{"compound": "hcp Au", "system": "+1.6% biaxial strain in the (11-20) plane, other dimensions held", "method": "PBE", "remark": "without LO-TO splitting", "highest zone-center phonon frequency [cm⁻¹]": 117}
{"compound": "TiHfSr2O6", "space_group": "C2/m, monoclinic", "method": "PBEsol", "mean electron effective mass [electron masses]": 0.72}
{"compound": "CuNi2Co", "space_group": "P2/m, monoclinic", "system": "-1.6% uniaxial strain along [010]", "method": "PBEsol", "lattice constant a [Å]": 4.327, "lattice constant b [Å]": 2.403, "lattice constant c [Å]": 4.345, "density [g/cm³]": 9.452, "mean distance to the nearest neighbour [Å]": 2.403, "shortest distance from Ni to its first shell of neighbours [Å]": 2.403}
{"compound": "Zn3CoMnBe3", "space_group": "P-4m2, tetragonal", "method": "r2SCAN", "remark": "doubtful: it includes the strain energy of another functional's geometry", "formation energy [eV per atom]": 0.03}
{"compound": "In3Se2S", "system": "2D form, +1.5% biaxial strain in its plane", "method": "optB86b-vdW", "remark": "doubtful", "electron affinity [eV]": 4.88}
{"compound": "hexagonal InNi2", "space_group": "P63/mmc, hexagonal", "method": "PBE", "volume [Å³ per atom]": 14.2, "measured": "volume 12.97 Å³/atom (diffraction)"}
{"compound": "InGa3N4", "space_group": "Cm", "system": "-0.5% biaxial strain in the (100) plane", "method": "PBE", "mean electron effective mass [electron masses]": 0.10}
{"compound": "ordered AlSb0.25As0.75", "space_group": "P-43m, cubic", "method": "PBE+D3", "volume [Å³ per atom]": 24.8}
{"compound": "TaYLa2O7", "space_group": "Cmmm, orthorhombic", "method": "PBEsol", "hole mass (harmonic mean over directions) [m_e]": 2.076}
{"compound": "TaNb3Te8", "space_group": "P3m1", "method": "PBE+D3(BJ)", "volume [Å³ per atom]": 24.9}
{"compound": "GaInSc3N5", "space_group": "Cm, monoclinic", "method": "revPBE", "calculated smallest direct gap [eV]": 1.514}
{"compound": "HgZnMgTe3", "space_group": "Imm2, orthorhombic", "system": "+2% biaxial strain in the (001) plane", "method": "AM05", "hole mass (harmonic mean over directions) [m_e]": 0.175, "energy relative to the unstrained cell [meV/atom]": 3.461, "mean in-plane stress, positive in tension [GPa]": 0.864}
{"compound": "Hf2P", "space_group": "P-62m, hexagonal", "method": "AM05", "density of states within about 0.2 eV of the Fermi level [states/eV per atom]": 0.649}
{"compound": "PtAu", "space_group": "P-6m2", "system": "+2.25% biaxial strain in the (0001) plane", "method": "PET-OMAD-S (machine-learned potential)", "energy relative to the unstrained cell [meV/atom]": 14.44, "mean in-plane stress, positive in tension [GPa]": 5.862}
{"compound": "ordered Si2.5Ge0.5C2", "space_group": "I-4m2, tetragonal", "system": "+0.5% uniaxial strain along [001]", "method": "PBEsol", "volume [Å³ per atom]": 11.9}
{"compound": "Ga2InN3", "space_group": "Cm, monoclinic", "system": "-3% uniaxial strain along [010]", "method": "GLLB-SC", "remark": "doubtful", "hole mass (harmonic mean over directions) [m_e]": 0.387}
{"compound": "Hg4KAs3", "space_group": "P4/mmm, tetragonal", "method": "PET-OMat-S (machine-learned potential)", "remark": "doubtful: it relaxed to a cell whose proportions differ from the given one's by over 8%", "volume [Å³ per atom]": 27.2}
{"compound": "Fe2BiLaO6", "space_group": "R3, rhombohedral", "method": "RPBE", "net magnetic moment [μB per atom]": 0.00}
{"compound": "MgSiAs2O8", "space_group": "Amm2, orthorhombic", "system": "on the lattice of MgSiP2O8", "method": "r2SCAN", "mean distance to the nearest neighbour [Å]": 1.694, "mean distance from the As site to its 4 nearest neighbours [Å]": 1.679}
{"compound": "PbMgSSe", "space_group": "R3m, rhombohedral", "method": "PBEsol", "remark": "without LO-TO splitting", "highest zone-center phonon frequency [cm⁻¹]": 235}
{"compound": "GeSiCSn", "space_group": "Pmm2", "method": "rev-vdW-DF2", "remark": "doubtful: it includes the strain energy of another functional's geometry", "formation energy [eV per atom]": 0.51}
{"compound": "Na2KSbCl6", "space_group": "P4/m, tetragonal", "method": "PBEsol", "calculated band gap [eV]": 1.14}
{"compound": "GaAuTe2", "space_group": "P4/mmm, tetragonal", "system": "P4/mmm order with 50% unlike pairs", "method": "PBEsol", "remark": "doubtful: it includes the strain energy of another functional's geometry", "energy relative to the P4/nmm order [meV/atom]": -3.362}
{"compound": "alpha-PbO2-type GeO2", "space_group": "Pbcn", "method": "r²SCANh", "calculated band gap [eV]": 3.56, "measured": "GeO2 (rutile, P42/mnm): band gap 4.68 eV (10 K, optical absorption)"}